First-principles data

We ran PBEsol on GeSi5N8 [R-3m, rhombohedral] (at 6 GPa) and found that its length of lattice vector a is 5.506 Å, its length of lattice vector c is 13.55 Å, its volumetric mass density is 4.552 g cm⁻³, its ⟨d_NN⟩ is 1.809 Å, its minimum first-shell distance around Ge is 1.946 Å and its distance from germanium to the furthest atom in its first coordination sphere is 1.946 Å. When HfSi4CGe4 [R3m, rhombohedral] (at 5 GPa) is calculated with r2SCAN, the length of lattice vector a is 3.488 Å, the length of lattice vector c is 51.89 Å, the volumetric mass density is 5.408 g cm⁻³, the ⟨d_NN⟩ is 2.231 Å, the minimum first-shell distance around Hf is 2.671 Å and the distance from hafnium to the furthest atom in its first coordination sphere is 2.806 Å. When Sn2S3Se [Imm2, orthorhombic] is calculated with r2SCAN, the length of lattice vector a is 7.425 Å, the b-axis lattice constant is 7.526 Å, the length of lattice vector c is 10.54 Å, the volumetric mass density is 4.651 g cm⁻³, the ⟨d_NN⟩ is 2.600 Å and the minimum first-shell distance around Sn is 2.576 Å. We ran PBEsol on Rb2Pd3Se4 [Fddd, orthorhombic] (-0.75% isotropic strain within the (001) plane) and found that its length of lattice vector a is 6.301 Å, its b-axis lattice constant is 11.00 Å, its volumetric mass density is 5.695 g cm⁻³, its ⟨d_NN⟩ is 2.709 Å, its minimum first-shell distance around Se is 2.451 Å and its distance from selenium to the furthest atom in its first coordination sphere is 2.458 Å. In the lab, Rb2Pd3Se4 (Fddd) shows a = 11.076 Å (Guinier X-ray powder diffraction, on the paper's own axes). We ran PBE on cubic perovskite lanthanum gallate and found that its length of lattice vector a is 3.916 Å, its volumetric mass density is 7.095 g cm⁻³, its ⟨d_NN⟩ is 2.120 Å and its minimum distance from Ga to any other atom is 1.958 Å. When LaGaO3 (perovskite, Pnma) is measured, the density is 7.208 g/cm³ (from unit-cell volume). When marcasite-type ruthenium diantimonide [Pnnm, orthorhombic] (+2% isotropic strain within the (001) plane) is calculated with r2SCAN, the length of lattice vector a is 6.097 Å, the b-axis lattice constant is 6.847 Å, the length of lattice vector c is 3.183 Å, the volumetric mass density is 8.614 g cm⁻³, the ⟨d_NN⟩ is 2.686 Å and the minimum first-shell distance around Ru is 2.686 Å. When RuSb2 (Pnnm) is measured, a = 5.951, b = 6.674, c = 3.179 Å (diffraction, on the paper's own axes). When unstrained RuSb2 (loellingite, Pnnm) is measured, the density is 9.063 g/cm³ (298 K). When Mo2SeTe3 [P-6m2, hexagonal] (-1% isotropic strain within the (0001) plane) is calculated with rev-vdW-DF2, the length of lattice vector a is 3.440 Å, the length of lattice vector c is 27.74 Å, the volumetric mass density is 7.634 g cm⁻³, the ⟨d_NN⟩ is 2.666 Å, the minimum first-shell distance around Mo is 2.562 Å and the distance from molybdenum to the furthest atom in its first coordination sphere is 2.723 Å. When Nb3AsP2 [Cm, monoclinic] (Cm configuration, 25% heteroatomic pairs) is calculated with PBEsol, the length of lattice vector a is 11.87 Å, the b-axis lattice constant is 3.356 Å, the length of lattice vector c is 10.09 Å, the volumetric mass density is 7.161 g cm⁻³, the ⟨d_NN⟩ is 2.528 Å and the β (conventional cell) is 106.4 deg. We ran PBEsol on Ti3Ta2 [P3m1, trigonal] and found that its length of lattice vector a is 2.885 Å, its length of lattice vector c is 23.89 Å, its volumetric mass density is 9.751 g cm⁻³ and its ⟨d_NN⟩ is 2.862 Å. When palladium diselenide (PdSe2) [Pa-3, cubic] (-2% [111] uniaxial strain) is calculated with PBEsol, the length of lattice vector a is 6.143 Å, the volumetric mass density is 7.577 g cm⁻³, the ⟨d_NN⟩ is 2.489 Å, the minimum first-shell distance around Pd is 2.551 Å, the distance from palladium to the furthest atom in its first coordination sphere is 2.584 Å and the mean ε_trans is 0.749 %. As measured, unstrained PdSe2 (distorted pyrite-type orthorhombic, Pbca) has a density of 6.77 g/cm³. When GeSnSSe [R3m] is calculated with PBEsol, the length of lattice vector a is 3.980 Å, the length of lattice vector c is 19.95 Å, the volumetric mass density is 5.502 g cm⁻³, the ⟨d_NN⟩ is 2.725 Å, the minimum first-shell distance around Sn is 2.750 Å and the distance from tin to the furthest atom in its first coordination sphere is 3.076 Å. We ran rVV10 on BiSbAs2O8 [Pm, monoclinic] (+3% [001] uniaxial strain) and found that its length of lattice vector a is 4.773 Å, its b-axis lattice constant is 7.233 Å, its length of lattice vector c is 5.366 Å, its volumetric mass density is 5.492 g cm⁻³, its ⟨d_NN⟩ is 1.793 Å and its minimum first-shell distance around O is 1.701 Å. When cubic Laves phase LuAl2 [Fd-3m, cubic] is calculated with r2SCAN, the length of lattice vector a is 7.706 Å, the volumetric mass density is 6.645 g cm⁻³ and the ⟨d_NN⟩ is 2.881 Å. Experiment gives it a = 7.744 Å (powder XRD) and a density of 6.552 g/cm³ (X-ray density). We ran PBEsol on barium yttrium tantalate (Ba2YTaO6) [P4/mmm, tetragonal] (+2% [110] uniaxial strain) and found that its length of lattice vector a is 6.009 Å, its length of lattice vector c is 4.197 Å, its volumetric mass density is 7.020 g cm⁻³, its ⟨d_NN⟩ is 2.209 Å, its minimum first-shell distance around Y is 2.099 Å and its distance from yttrium to the furthest atom in its first coordination sphere is 2.311 Å. We ran PBE on Zr3Si5C8 [P3m1, trigonal] (+1% [0001] uniaxial strain) and found that its length of lattice vector a is 3.253 Å, its length of lattice vector c is 22.25 Å, its volumetric mass density is 4.154 g cm⁻³, its ⟨d_NN⟩ is 1.963 Å, its minimum first-shell distance around C is 1.876 Å and its distance from carbon to the furthest atom in its first coordination sphere is 2.120 Å. When MoFeIr2B2 [Pmn21] (+2% biaxial strain in the (010) plane) is calculated with PBEsol, the length of lattice vector a is 3.402 Å, the b-axis lattice constant is 5.932 Å, the length of lattice vector c is 6.791 Å, the volumetric mass density is 13.52 g cm⁻³, the ⟨d_NN⟩ is 2.262 Å and the minimum first-shell distance around Ir is 2.152 Å.